DFT results

According to MACE-MPA-0 (machine-learned potential), rhombohedral Hf5Ga2C3 (#166) (+1.6% biaxial strain in the (10-10) plane, other dimensions held) has an energy relative to the unstrained cell of 7.623 meV/atom and a mean in-plane stress, positive in tension of 4.701 GPa. According to mBEEF, rhombohedral Ca4RhAg3 (#166) has a formation energy of -0.35 eV per atom. At the SOGGA level, orthorhombic Hf3GaN2 (#71) shows a formation energy of -1.16 eV per atom. At the PBEsol level, Co2Pt5Ir3Si5 (R3m) shows a density of states within about 0.4 eV of the Fermi level of 0.901 states/eV per atom. At the PBEsol level, Rb3CoH6 (Fm-3m) shows a volume of 14.9 Å³ per atom. At the MACE-MPA-0 (machine-learned potential) level, rutile RuO2 shows a volume of 11.0 Å³ per atom. Measurements on RuO2 (P42/mnm) find a volume of 10.45 Å³/atom (diffraction). According to HSE06, orthorhombic La4In5Se13 (#55) (on the lattice of La4In5S13) has a density of states within about 0.4 eV of the Fermi level of 0.122 states/eV per atom. At the HISS level, Bi3S4 (R-3m) (-0.8% biaxial strain in the (0001) plane) shows a calculated band gap of 0.00 eV. At the PET-OMat-S (machine-learned potential) level, tetragonal Cs2TeCl4I2 (#87) shows a volume of 41.8 Å³ per atom. According to PBEsol, tetragonal RuPd3Ge2Si2 (#99) (+1.5% biaxial strain in the (001) plane) has a density of states within about 0.2 eV of the Fermi level of 0.249 states/eV per atom, a spin polarisation near the Fermi level of 21.51 %, a largest spin moment on one atom of 0.480 μB, an energy relative to the unstrained cell of 4.620 meV/atom and a mean in-plane stress, positive in tension of 3.550 GPa. According to vdW-DF2, trigonal Hf3TaAl2C2 (#164) has a volume of 16.8 Å³ per atom. At the r2SCAN level, tetragonal Ti2RuSi2 (#127) shows a volume of 14.5 Å³ per atom. At the PBEsol level, orthorhombic Ni4V2Ge5 (#72) (+1% uniaxial strain along [100]) shows a density of states within about 0.4 eV of the Fermi level of 0.701 states/eV per atom, an energy relative to the unstrained cell of 0.828 meV/atom and a uniaxial stress, positive in tension of 1.970 GPa. At the PBEsol level, BaIn (P-1) shows a lattice constant a of 6.518 Å, a lattice constant b of 6.626 Å, a lattice constant c of 7.074 Å, a density of 5.797 g/cm³, a mean distance to the nearest neighbour of 3.288 Å and a shortest distance from In to another atom of 3.097 Å. At the r2SCAN level, tetragonal Hf4WN4 (#87) shows a formation energy of -1.60 eV per atom. According to TASK, cubic Cs2InBiBr6 (#225) has a mean electron effective mass of 0.23 electron masses. According to PBEsol, tetragonal CoPt2Pd5 (#139) (spins alternating (101) planes) has a volume of 14.2 Å³ per atom. At the r2SCAN+D3(BJ) level, rhombohedral CBrN (#160) shows an elastic constant C13 of 1.17 GPa, an elastic constant C33 of 83.36 GPa, an elastic constant C44 of 2.49 GPa and a Poisson's ratio (Hill average) of 0.271. According to PBEsol, perovskite RbCaH3 (+0.8% biaxial strain in the (001) plane) has a volume of 18.1 Å³ per atom. Measurements on unstrained RbCaH3 (Pm-3m) find a volume of 18.80 Å³/atom (diffraction). At the r2SCAN+rVV10 level, hexagonal Ni3N (#182) (+0.5% uniaxial strain along [1-100]) shows a density of states within about 0.2 eV of the Fermi level of 0.570 states/eV per atom. According to SCAN, trigonal W5VN6 (#156) has a density of states within about 0.4 eV of the Fermi level of 0.669 states/eV per atom. According to TASK, SiO2 (P21/c) has a calculated smallest direct gap of 8.605 eV. In the lab, SiO2 (P42/mnm) shows an optical gap of 8.75 eV (single crystal, 290 K, optical absorption threshold). At the r2SCAN+D3(BJ) level, TiTaS2Se2 (C2/m) shows a density of 6.036 g/cm³, a mean distance to the nearest neighbour of 2.480 Å, a lattice constant a of 13.39 Å, a lattice constant b of 3.443 Å, a lattice constant c of 5.971 Å and a β of the conventional cell of 115.7 °. At the mTASK level, hexagonal NaYbSe2 (#194) (remark: 4f levels left out) shows a calculated band gap of 3.47 eV. As measured, NaYbSe2 (R-3m) has a band gap of 1.9 eV (optical absorption). According to r2SCAN, orthorhombic RbMgInTe2 (#67) has a volume of 41.3 Å³ per atom. According to r2SCAN, rhombohedral Mg3Pb5S8 (#160) (on the lattice of Mg3Cd5S8) has a hole mass (harmonic mean over directions) of 0.697 m_e. According to EAM (force field), orthorhombic Pt5Ti2Al7 (#65) (remark: doubtful: it relaxed to a cell whose proportions differ from the given one's by over 8%; without LO-TO splitting) has a highest zone-center phonon frequency of 306 cm⁻¹. At the r2SCAN level, rhombohedral ordered CuCo2Sn0.75Si0.25 (#166) (remark: doubtful) shows a volume of 12.4 Å³ per atom. According to r2SCAN, monoclinic Fe2Ru2Pt4Ni5 (#8) has a volume of 13.0 Å³ per atom. At the r2SCAN+rVV10 level, tetragonal FeCu3 (#139) (on the lattice of FeIr3) shows a density of states within about 0.2 eV of the Fermi level of 0.490 states/eV per atom, a mean Fermi velocity of 5.289 10⁵ m/s, a spin polarisation near the Fermi level of -40.27 % and a largest spin moment on one atom of 3.347 μB. According to r2SCAN, TiTaNi5Pt (Pmm2) has a calculated band gap of 0.00 eV. According to BEEF-vdW, rhombohedral Ti3NiS6 (#148) (+1.6% biaxial strain in the (0001) plane) has a volume of 17.6 Å³ per atom. In experiments on unstrained Ti3NiS6 (R-3), the volume is 16.95 Å³/atom (diffraction).